MgHgS2 (I-42d)
functional: PBEsol
hole mass (harmonic mean over directions): 0.457 m_e
shear modulus (Hill average): 16.71 GPa
Young's modulus (Hill average): 45.78 GPa
elastic constant C11: 69.52 GPa
elastic constant C12: 51.76 GPa
elastic constant C13: 52.76 GPa

vanadium aluminum carbide (V₂AlC) (R3̄m)
functional: r2SCAN
resistivity from phonons at 300 K (in the basal plane): 43.23 μΩ cm
resistivity from phonons at 300 K (along c): 50.71 μΩ cm
electron-phonon coupling constant λ: 0.687
electrons' mean free path at 300 K: 2.630 nm
observed: V2AlC (P63/mmc): resistivity 26 μΩ cm (295 K), resistivity 25 μΩ cm (300 K)

RuRh₂Ga₃ intermetallic (P4/mmm)
functional: HSE06
remark: without LO-TO splitting
highest zone-center phonon frequency: 267 cm⁻¹

Ni₂Cu₃Al₃ intermetallic (P6̄2m)
functional: PBEsol
lowest optical phonon at the zone centre (negative if imaginary): 85.42 cm⁻¹
resistivity from phonons at 300 K (in the basal plane): 7.723 μΩ cm
resistivity from phonons at 300 K (along c): 7.598 μΩ cm
electron-phonon coupling constant λ: 0.216
electrons' mean free path at 300 K: 16.68 nm

zirconium molybdenum selenide ZrMo₂Se₈ (P3̄m1)
functional: rVV10
remark: doubtful: the gap is so narrow that the bands may be inverted
hole mass (harmonic mean over directions): 0.462 m_e

Nb5Mn (Cmmm)
functional: HSE06
density of states within about 0.2 eV of the Fermi level: 0.767 states/eV per atom
shear modulus (Hill average): 41.34 GPa
Young's modulus (Hill average): 115.6 GPa
Poisson's ratio (Hill average): 0.398
longitudinal speed of sound in a polycrystal: 5.313 km/s
transverse speed of sound in a polycrystal: 2.187 km/s

MgIr3 (Imm2), at 12 GPa
functional: HISS+SOC
computed band gap: 0.00 eV

Ge₅SnS₅Te (P3m1)
functional: PBE0-1/3
computed smallest direct gap: 2.067 eV